Calculated properties

- AgHS in Aem2, No. 39, +1.5% biaxial strain in the (100) plane, other dimensions held: LC-ωPBE computed direct band gap 8.675 eV
- 2H-Ag, -1% biaxial strain in the (11-20) plane: HSE06 computed band gap 0.00 eV; vs observed: unstrained Ag (phase not stated): band gap = 0 eV (a metal, no gap)
- Sc₃IrRuTl in I4/mmm, No. 139: r2SCAN+SOC ΔHf -0.78 eV per atom
- MgSc₂SnO₆ in R3, No. 146: r2SCAN a 5.294 Å, unit cell dimension c 14.20 Å, D_calc 4.753 g/cc, average nearest-neighbor distance ⟨dNN⟩ 2.048 Å
- Cd₂Fe₃Si in R-3m, No. 166, +0.8% biaxial strain in the (0001) plane: r2SCAN out-of-plane strain ε⊥ for the (0001) orientation -0.504 %
- Cd₃ZnSeTe₃ in R3m, No. 160, -2.25% biaxial strain in the (10-10) plane: optB88-vdW strain energy Es 6.562 meV atom⁻¹, average in-plane normal stress (+ tensile, − compressive) -1.400 GPa
- M-type LuTaO4 in C2/c, -2.4% biaxial strain in the (001) plane, other dimensions held: r2SCAN lowest zone-center optical phonon frequency (negative if imaginary) 117.3 1/cm, ε∞ (isotropic average) 4.502, static refractive index n(0) averaged over directions 2.122; vs observed: unstrained LuTaO4 (M'-type fergusonite, P2/a, P2/c): electronic permittivity = 4.18 (ceramic, 300 K, infrared reflectivity fit)
- Al₄As₃Bi in P-43m, No. 215: HSE06 computed band gap 0.99 eV
- BaMg₃Te₄ in P4/mmm, No. 123: MACE-MPA-0 (machine-learned potential) cell volume per atom 32.2 Å³/atom
- Ti4Ni4In2BiSb in I-4: r2SCAN computed band gap 0.50 eV
- AlGaTe₃ in Cmc2₁, No. 36: r2SCAN+D3(BJ) (remark: doubtful) effective mass of electrons 0.27 m0
- K₂Mg₂Si₂O₇ in P-31m, No. 162, at 4.5 GPa: SevenNet-0+D3(BJ) (machine-learned potential) cell volume per atom 10.9 Å³/atom